Crystal	Symmetry	Case	measured	Functional	Result
Li2CdGeO4	Pmn21, no. 31	-	volume = 11.65 Å³/atom (diffraction)	r2SCAN meta-GGA	V/N 11.6 Å³/atom
AlSiCN	P3m1	-	-	r²SCAN+rVV10	bulk modulus K 219 GPa
Nb2FeB2	P4/mbm	-	-	r2SCAN meta-GGA	V/N 11.4 Å³/atom
La3RuIn	P63/mmc, no. 194	-	-	DFT (PBEsol)	bulk modulus K 46 GPa
YNiSb	F-43m, no. 216	-	-	r2SCAN meta-GGA	calculated lowest direct bandgap 1.30 eV
MnRu3Ge8	P4/mmm, no. 123	-	-	r2SCAN meta-GGA	site magnetic moment (max.) 3.40 Bohr magnetons; μ_0M_s 0.00 T; magnitude of the spin polarization at the Fermi level 0.00 %; lowest energy among non-FM spin configurations, referenced to FM -73 meV per magnetic atom
antiperovskite Sr3BiN	-	-	-	r²SCAN, under hydrostatic pressure	hydrostatic bulk modulus 47.8 GPa
MnFeB2	Pmc21, no. 26	-	-	PBEsol+DMFT at 600 K with a fixed double counting	magnetic-ion contribution to the states at the poorer edge of the DMFT gap (0 if there is no gap or a wide band sets it) 0.00 %
wurtzite MnO	P63mc	-	-	r²SCAN+U	net magnetization 0.00 μB/atom
Li4PdAl3	P-4m2, no. 115	(112) surface	-	r2SCAN meta-GGA	surface energy per unit area 1.00 J/m²
Hf6N5	C2/m, no. 12	-	-	r2SCAN meta-GGA	G 135.6 GPa; modulus of elasticity 345 GPa
orthorhombic Pt3Si	-	(101) surface	-	r2SCAN meta-GGA	surface energy per unit area 1.65 J/m²
Al2SbAs	I-42d, no. 122	-	-	an optimally tuned hybrid with spin-orbit coupling	calculated band-gap energy 1.88 eV
CuPt-ordered InGaP2	R3m, no. 160	-	-	AFQMC on cohesion (against r²SCAN+rVV10)	AFQMC correction to E_coh -0.05 eV/atom
K4ZnP2	R-3m, no. 166	-	-	HSE06 hybrid DFT	calculated band-gap energy 1.63 eV
NiTiTeO6	P42nm, no. 102	-	-	r2SCAN meta-GGA	calculated lowest direct bandgap 1.97 eV
MgAl2S4	Pnma	-	optical gap = 4.33 eV (at 13 K, by optical absorption, on a single crystal)	r2SCAN meta-GGA	calculated band-gap energy 3.53 eV
BaTiOF4	Pbcm, no. 57	-	-	r2SCAN meta-GGA	formation energy from the elements -3.91 eV/atom
Sr5FeMo4O15	C2/m, no. 12	-	-	PBEsol+DMFT at 600 K	magnetic-ion contribution to the states at the poorer edge of the DMFT gap (0 if there is no gap or a wide band sets it) 0.00 %
Au2ZnGa2	P-3m1, no. 164	-	-	r2SCAN meta-GGA	V/N 17.8 Å³/atom
Ti2Ni3Zn	P-3m1, no. 164	(0001) surface	-	r2SCAN meta-GGA	surface energy per unit area 2.01 J/m²
LaAg2Si2	I4/mmm, no. 139	-	-	DFT (PBEsol)	G 62 GPa; modulus of elasticity 155 GPa
MgRh6Ge3P	P-6m2	-	-	derived from VASP (r²SCAN) and from the RPA on formation and cohesion (on r²SCAN's orbitals)	discrepancy in energy of formation between the random-phase approximation and the exchange-correlation functional 0.039 eV/atom
Hf2ZrN4	Pnma, no. 62	-	-	HSE06 hybrid DFT	formation energy from the elements -1.72 eV/atom
V4GaC3	P63/mmc, no. 194	(10-10) surface	-	r2SCAN meta-GGA	surface energy per unit area 2.02 J/m²
MnPd2As	Fm-3m, no. 225	-	-	r2SCAN meta-GGA	site magnetic moment (max.) 4.18 Bohr magnetons; μ_0M_s 0.84 T; magnitude of the spin polarization at the Fermi level 5 %; lowest energy among non-FM spin configurations, referenced to FM 41 meV per magnetic atom
Ca2SiS4	Pnma	(100) surface	-	r2SCAN meta-GGA	surface energy per unit area 0.60 J/m²
Sc2GeSe	R-3m, no. 166	(10-17) surface	-	r²SCAN+rVV10	WF 4.34 eV
Ca2TiO4	I4/mmm	(110) surface	-	r2SCAN meta-GGA	ionization potential (IP) 6.04 eV
AgAuO2	P21/c, no. 14	-	-	HSE06 hybrid DFT	calculated lowest direct bandgap 2.10 eV
Ti10Sn3Sb3	P-62m, no. 189	(11-22) surface	-	DFT (PBEsol)	surface energy per unit area 1.51 J/m²
Pa3Ge	Pm-3m, no. 221	(111) surface	-	r2SCAN meta-GGA	WF 3.47 eV